DFT results

Task: estimate the optB88-vdW//rev-vdW-DF2 result for the (111) surface plane of Ni1 Si1 (space group Pnma, #62) (outer planes as cut: Ni/Si/Si/Ni at depths of 0.0/0.1/0.2/0.3 Å, axes: 5.2 × 3.4 × 5.6 Å) (remark: not checked against measurements).
Answer: WF 4.91 eV
Experimentally, Ni1 Si1 (Pnma) has a work function of 4.82 eV.

Task: estimate the r2SCAN result for the (111) surface plane of Co1 Si2 (space group Fm-3m, #225) (fluorite phase, 15.3 Å slab model, atomic positions optimized in a (1×1) cell, cleaved between atomic layers separated by 1.53 Å, each face ending in silicon).
Answer: WF 5.26 eV
Experiment gives Co1 Si2 (Fm-3m) a work function of 4.77 eV (photoemission in ultrahigh vacuum).

Q: What does rev-vdW-DF2 give for the (110) surface of IrSi (space group Pnma) (outer planes as cut: Ir2/Si/Si/Ir2 at depths of 0.0/0.5/0.9/1.4 Å, axes: 5.6 × 3.3 × 6.3 Å) (remark: not checked against measurements)?
A: The WF is 5.07 eV.
In the lab, IrSi (Pnma) shows a work function of 5.08 eV (photoemission in UHV).

Task: estimate the r²SCAN+rVV10 result for θ-TaN(0001), with a full layer of NH in the places of the next N (remark: an idealized termination).
Answer: WF 2.97 eV